First-principles data

- ordered In0.4Ga0.6As (I-4m2): HSE06 calculated direct gap E_g,dir 0.779 eV [observed: In0.4Ga0.6As (alloy, F-43m): band gap = 0.9 eV (polycrystal, direct, n-type, extrapolated to 0 K, optical absorption)]
- InAsO4 (I41/a): LDA calculated direct gap E_g,dir 1.687 eV
- Y2CBr2 (R-3m): HSE06+D3 calculated direct gap E_g,dir 1.706 eV
- AtCl3 (Cmc21), shear strain of +5.4% between the [100] and [001] directions: M05 calculated direct gap E_g,dir 3.287 eV
- ZrTe2S6 (C2/m), (001) in-plane biaxial strain of -3%: r²SCAN0 calculated direct gap E_g,dir 2.082 eV
- Bi2SrO6 (P-31m): HSE06 calculated direct gap E_g,dir 2.850 eV
- SiGe7 (P-4m2): HISS calculated direct gap E_g,dir 1.371 eV
- BeZnS2 (Pmn21): DD-r²SCANH calculated direct gap E_g,dir 4.409 eV
- RbAgNa2SeS (Imm2): HSE06 calculated direct gap E_g,dir 1.495 eV, orientationally averaged effective hole mass (harmonic average) 0.653 m_e
- CaMoSe4 (I41/a): MN12-SX calculated direct gap E_g,dir 0.995 eV
- zinc blende Si0.5Ge0.5, at 1.5 GPa: PBE0-1/3 calculated direct gap E_g,dir 4.038 eV
- AgGaSTe (I212121): LC-ωPBE calculated direct gap E_g,dir 6.084 eV
- PdO2 (P63mc): r²SCAN+D3(BJ) calculated direct gap E_g,dir 1.693 eV
- Si7C (P-4m2), (001) in-plane biaxial strain of +0.5%: HSE06 (remark: doubtful) calculated direct gap E_g,dir 0.333 eV
- SrCu2Te2 (I4/mmm): PBEsol+D3 calculated direct gap E_g,dir 0.248 eV
- MgAl2GeO6 (R3), on the lattice of MgAl2SnO6: HSE06 calculated direct gap E_g,dir 5.628 eV
- ZnPbCd2STe3 (Amm2): mTASK calculated direct gap E_g,dir 1.333 eV
- Zn2CdMgTe4 (R3m): DSH calculated direct gap E_g,dir 2.275 eV
- TaBiO4 (I41/amd), constrained to the BiVO4 lattice: r2SCAN calculated direct gap E_g,dir 3.575 eV [observed: unstrained TaBiO4 (P-1): band gap = 2.77 eV (powder, UV-visible diffuse reflectance)]
- Ga3Sr3Ge2SbO14 (P321), biaxially strained by +3% in the (0001) plane, cell otherwise fixed: GW (G0W0@r²SCAN) calculated direct gap E_g,dir 5.333 eV
- ordered MgS0.2Te0.8 (I-4m2): vdW-DF-cx calculated direct gap E_g,dir 2.388 eV
- Al4NP2As (Pm), constrained to the Ga4NP2As lattice: r²SCAN+rVV10 calculated direct gap E_g,dir 0.213 eV
- PdRb2F3Cl (Amm2): HSE06 calculated direct gap E_g,dir 3.800 eV
- BiSbTe5 (Cm), -3% uniaxial strain along [010], other dimensions held: DD-r²SCANH calculated direct gap E_g,dir 0.902 eV